{"formula": "Sn₄Ge₇Si", "sg": "P3m1", "xc": "BLYP", "volume [Å³ per atom]": 29.7}
{"formula": "CrPb2", "sg": "P6222", "xc": "DFT-HSE06", "remark": "not the ground state", "volume [Å³ per atom]": 26.3}
{"formula": "Cs₂N₃Br", "sg": "P4/mbm", "xc": "DFT-HSE06", "volume [Å³ per atom]": 28.7}
{"formula": "2H-tungsten(IV) telluride", "xc": "r²SCAN+rVV10", "volume [Å³ per atom]": 25.7}
{"formula": "PtNa₂I₆", "sg": "R-3", "case": "-1.5% uniaxial strain along [11-20]", "xc": "r²SCAN+D3(BJ)", "volume [Å³ per atom]": 34.7}
{"formula": "Hg₄PbTe₃Se₂", "sg": "C2/m", "xc": "DFT-HSE06", "volume [Å³ per atom]": 27.3}
{"formula": "Cd2Si2P3Sb", "sg": "C2", "xc": "DFT-PBEsol", "volume [Å³ per atom]": 22.8}
{"formula": "Pt₃Mn₆WMo₂", "sg": "C2/m", "xc": "MACE-MPA-0 (machine-learned potential)", "volume [Å³ per atom]": 14.0}
{"formula": "MgSrO₂", "sg": "P4/nmm", "xc": "rigid-ion Morse (force field)", "volume [Å³ per atom]": 14.1}
{"formula": "ZnHg₂Cd₂Se₅", "sg": "Cm", "case": "-0.75% biaxial strain in the (001) plane", "xc": "LC-ωPBE", "volume [Å³ per atom]": 26.3}
{"formula": "Bi₂Ca₂RbCs", "sg": "P4mm", "xc": "MS0", "volume [Å³ per atom]": 45.2}
{"formula": "Nb₄N₅", "sg": "I4/m", "case": "-0.75% uniaxial strain along [100]", "observed": "unstrained Nb4N5 (I4/m): volume 11.28 Å³/atom (diffraction)", "xc": "DFT-r2SCAN", "volume [Å³ per atom]": 11.2}
{"formula": "GaRhFeZr", "sg": "F-43m", "case": "+0.75% biaxial strain in the (001) plane", "xc": "MS-PBEl", "volume [Å³ per atom]": 14.8}
{"formula": "Hg₂Sr₂PAs", "sg": "P-6m2", "xc": "DFT-PBEsol", "volume [Å³ per atom]": 25.4}
{"formula": "Ir2Si", "sg": "P-62m", "xc": "rMS-RPBEl", "volume [Å³ per atom]": 13.8}
{"formula": "Tl₃NaBr₄", "sg": "Cmmm", "case": "+2% uniaxial strain along [010]", "xc": "MACE-MPA-0 (machine-learned potential)", "volume [Å³ per atom]": 36.7}
{"formula": "PbSn₂Si", "sg": "P3m1", "case": "at 4.5 GPa", "xc": "BEEF-vdW", "volume [Å³ per atom]": 31.3}
{"formula": "SnCu₅", "sg": "C2/m", "xc": "PET-OMat-S (machine-learned potential)", "volume [Å³ per atom]": 13.6}
{"formula": "HfZrN2O", "sg": "I4mm", "case": "+0.5% uniaxial strain along [110]", "xc": "MACE-MPA-0 (machine-learned potential)", "volume [Å³ per atom]": 17.9}
{"formula": "SnVS₂Se₂", "sg": "P-3m1", "case": "+2% biaxial strain in the (0001) plane", "xc": "HSE06+D3(BJ)", "volume [Å³ per atom]": 21.2}
{"formula": "Bi₃SbSe₂Te₄", "sg": "R3m", "case": "-0.75% uniaxial strain along [1-100]", "xc": "GFN1-xTB (tight binding)", "volume [Å³ per atom]": 28.6}
{"formula": "InLaSi₂", "sg": "P-3m1", "case": "-3% biaxial strain in the (11-20) plane", "xc": "DFT-r2SCAN", "volume [Å³ per atom]": 23.0}
{"formula": "Sc2MnAuC", "sg": "P4/mmm", "xc": "optPBE-vdW", "remark": "not the ground state", "volume [Å³ per atom]": 15.9}
{"formula": "ZrSnSi₂O₇", "sg": "C2", "xc": "optB88-vdW", "volume [Å³ per atom]": 13.1}
{"formula": "IrCsTe₂", "sg": "P6₃/mmc", "xc": "optB88-vdW", "volume [Å³ per atom]": 31.9}
{"formula": "Hf2GaZn3", "sg": "R-3m", "xc": "WC", "volume [Å³ per atom]": 16.0}
{"formula": "TlHBr", "sg": "Immm", "xc": "GAM", "volume [Å³ per atom]": 33.3}
{"formula": "2H-BaNiO3", "sg": "P63/mmc", "case": "-1% uniaxial strain along [0001]", "observed": "unstrained BaNiO3 (P63/mmc): volume 13.20 Å³/atom (diffraction)", "xc": "SevenNet-0 (machine-learned potential)", "volume [Å³ per atom]": 13.6}
{"formula": "ZnHgCd₂Te₄", "sg": "Amm2", "xc": "DFT-r2SCAN", "volume [Å³ per atom]": 33.6}
{"formula": "Sn₂CdBeSb₃As", "sg": "Cm", "xc": "DFT-PBEsol", "volume [Å³ per atom]": 29.1}
{"formula": "GeSi₇", "sg": "P3m1", "case": "-1.5% biaxial strain in the (10-10) plane", "xc": "DFT (LDA)", "volume [Å³ per atom]": 19.6}
{"formula": "CsRbNa2Se2", "sg": "P4mm", "xc": "PET-OMat-S+D3(BJ) (machine-learned potential)", "volume [Å³ per atom]": 31.6}